{"formula": "Li5AsO", "sg": "F-43m, cubic", "xc": "PBE+D3", "hole conductivity effective mass (directional harmonic mean) [m0]": 0.223}
{"formula": "LiTaO3", "sg": "Pnma, orthorhombic", "xc": "r2SCAN+rVV10", "remark": "doubtful: it includes the strain energy of another functional's geometry", "total-energy difference E − E_R3c [meV/atom]": 111.3}
{"formula": "Mg2ZrTiO6", "sg": "P4/mmm, tetragonal", "xc": "r2SCAN", "remark": "without LO-TO splitting", "ω_max(Γ) [cm⁻¹]": 876}
{"formula": "CaZnC2O6", "sg": "R-3, rhombohedral", "xc": "r2SCAN", "density [g/cm³]": 3.479, "mean NN distance [Å]": 1.480, "a [Å]": 4.826, "c-axis length [Å]": 16.01, "average Zn-site bond length (6 nearest neighbors) [Å]": 2.101, "measured": "density 3.45 g/cm³ (minrecordite, given as specific gravity), a = 4.818, c = 16.029 Å (minrecordite)"}
{"formula": "TiN", "xc": "r2SCAN", "atomic volume [Å³ per atom]": 9.5, "measured": "volume 9.49 Å³/atom (diffraction)"}
{"formula": "CaMnGe2O6", "sg": "C2/c, monoclinic", "xc": "r2SCAN", "net magnetization [μ_B/atom]": 0.00}
{"formula": "Hg2ZnTe3", "sg": "I-4m2, tetragonal", "xc": "PBEsol", "bulk modulus K [GPa]": 44}
{"formula": "Na3AuI4", "sg": "R-3m, rhombohedral", "xc": "r2SCAN+D3(BJ)-ATM", "electron effective mass [m0]": 0.65}
{"formula": "PrTl3", "sg": "Pm-3m", "xc": "PET-OMat-S (machine-learned potential)", "remark": "not the ground state", "bulk modulus K [GPa]": 43}
{"formula": "CuAl2Se4", "sg": "Fd-3m, cubic", "xc": "PBEsol", "density [g/cm³]": 5.091, "mean NN distance [Å]": 2.416, "a [Å]": 10.42, "average Al-site bond length (6 nearest neighbors) [Å]": 2.543}
{"formula": "HfTi3AlN3", "sg": "P-3m1, trigonal", "case": "under uniaxial strain of +3.6% in the [0001] direction", "xc": "LDA", "atomic volume [Å³ per atom]": 11.6}
{"formula": "Ru3Cu", "sg": "Pmm2, orthorhombic", "xc": "PBEsol", "bulk modulus K [GPa]": 295}
{"formula": "Hg4CdSeTe4", "sg": "I-4, tetragonal", "xc": "Stillinger-Weber (force field)", "lowest zone-center optical phonon frequency (negative if imaginary) [cm⁻¹]": 52.52}
{"formula": "Ba3Pb2O7", "sg": "I4/mmm, tetragonal", "xc": "PBE", "remark": "doubtful", "hole conductivity effective mass (directional harmonic mean) [m0]": 1.680}
{"formula": "BiFeO3", "sg": "R3m", "xc": "r2SCAN+rVV10", "net magnetization [μ_B/atom]": 0.00, "measured": "BiFeO3 (perovskite): saturation moment per atom 0.01 μB (in a saturating field, 5 K, weak ferromagnetism of canted antiferromagnet, epitaxial film, SQUID magnetometry)"}
{"formula": "CdPb3Te4", "sg": "Pm-3m, cubic", "case": "+2.4% biaxial strain parallel to (001)", "xc": "r2SCAN", "remark": "doubtful: the k-mesh, or the interpolation on it, may be too coarse", "average DOS within approximately ±0.2 eV of the Fermi level [states/eV per atom]": 0.071}
{"formula": "W4S7Se", "sg": "P3m1", "case": "at 2 GPa", "xc": "PBE+D3(BJ)", "hole conductivity effective mass (directional harmonic mean) [m0]": 0.719}
{"formula": "B2 RhFe", "sg": "Pm-3m, cubic", "xc": "PBEsol", "atomic volume [Å³ per atom]": 13.0, "measured": "volume 13.41 Å³/atom (diffraction)"}
{"formula": "Co2Pt2PdNi", "sg": "C2/m, monoclinic", "case": "+0.5% biaxial strain parallel to (001)", "xc": "PBE", "longest Pt–X distance (X = first-shell neighbor) [Å]": 2.703, "strain along the (001) plane normal [%]": -0.455}
{"formula": "BiSbTe2", "sg": "P3m1, trigonal", "case": "-1.2% biaxial strain parallel to (0001)", "xc": "PBE+D3", "energy relative to the unstrained structure [meV/atom]": 2.200, "mean in-plane stress σ∥ (positive = tensile) [GPa]": -0.887}
{"formula": "CuPt-ordered InGaP2", "sg": "R3m", "case": "+3% biaxial strain in the (0001) plane", "xc": "WC", "computed min. direct gap [eV]": 0.495, "measured": "unstrained Ga0.5In0.5P (CuPt-ordered, R3m): band gap 1.85 eV (298 K, ordered alloy, smallest gap observed)"}
{"formula": "NbVN2", "sg": "Pmm2, orthorhombic", "case": "+0.75% biaxial strain parallel to (001)", "xc": "PET-OMat-S (machine-learned potential)", "atomic volume [Å³ per atom]": 10.0}
{"formula": "Pb2SnTiO6", "sg": "Fm-3m", "xc": "r2SCAN", "hole conductivity effective mass (directional harmonic mean) [m0]": 0.847}
{"formula": "B2PAs", "sg": "P-4m2, tetragonal", "xc": "r2SCAN", "atomic volume [Å³ per atom]": 12.6}